First-principles data

compound	space group	case	method	result	lab value
tetragonal ordered Ge0.75Si0.25	P-4m2	Ga incorporated on the Ge sublattice (next to 4 Ge), substitution level 1/24	PBE	lattice parameter along the a axis 4.018 angstrom; lattice constant c 5.695 angstrom; avg. dopant–NN distance (4 neighbors) 2.467 angstrom; ΔV_atom/V_atom 0.051 %	-
trigonal ordered HfS1.2Se0.8	P3m1	Zr incorporated on the Hf sublattice (site 4 of 5), substitution level 1/15	PET-OMat-S+D3(BJ) (machine-learned potential)	energy of substitution 0.1 eV	-
rhombohedral Ru3IrSe8	R-3	-	PBEsol	atomic volume 17 Å^3/atom	-
orthorhombic ReMoS2Te2	Imm2	-	PBE	lattice parameter along the a axis 7.068 angstrom; lattice constant b 7.369 angstrom; lattice constant c 10.33 angstrom; volumetric mass density 7.428 g cm⁻³; mean nearest-neighbour distance 2.505 angstrom; separation of the closest pair of atoms 2.348 angstrom	-
TaVC	P3m1	-	MACE-MPA-0 (machine-learned potential)	stiffness matrix element C44 77.58 GPa; Poisson's ratio (Hill) 0.318; polycrystalline longitudinal sound velocity 5.993 km/s; shear sound speed (polycrystalline) 3.099 km/s; θ_D^el 444.0 K	-
rhombohedral LuRbS2	R-3m	neutral Rb interstitial, 28-site supercell	r²SCAN	largest displacement magnitude among host-lattice atoms 0.631 angstrom	-
rhombohedral Co2LaGe(11-20) slab	R-3m	slab thickness = 8.1 Å	vdW-DF	average DOS within approximately ±0.2 eV of the Fermi level 1.010 states/eV per atom	-
monoclinic Ge3SSeTe(0 1 0) slab	Cm	slab thickness = 10.0 Å	rev-vdW-DF2	ionization potential 5.2 eV	-
orthorhombic ordered Ga0.8Al0.2As(1 0 0) slab	Imm2	slab thickness = 4.0 Å	r²SCAN	ionization potential 5.6 eV	-
marcasite-type RuTe2	Pnnm	-	HSE06@PBE	calculated lowest direct band-gap energy E_dir 1.692 eV	-
orthorhombic NiIrGeSi	Pmm2	-	MACE-MPA-0 (machine-learned potential)	lowest optical phonon frequency at Γ (imaginary shown as negative) 82.45 1/cm	-
Ir2RhCo9	P-62m	-	RPBE	total magnetic moment per atom 1.4 Bohr magnetons per atom	-
B33 NiHf(0 1 0) slab	Cmcm	slab thickness = 4.9 Å	PBEsol	surface energy 1.9 J/m^2	-
rhombohedral TiVCN(11-20) slab	R3m	slab thickness = 7.3 Å	LDA	mean nearest-neighbour distance 1.945 angstrom; distance between the top and bottom atomic planes of the slab 5.929 angstrom; separation of the closest pair of atoms 1.878 angstrom	-
monoclinic GeSi2N4	Cc	-	HSE06	calculated largest gap near E_F 5.031 eV; calculated gap between the highest occupied and lowest unoccupied levels 5.031 eV	-
fcc nickel	-	-	PBE	average DOS within approximately ±0.4 eV of the Fermi level 1.545 states/eV per atom; spin polarization near the Fermi level -69.05 %; highest spin moment of any atom 0.652 Bohr magnetons	ordered moment 0.6 μB (for Ni, reduced to saturation at 0 K)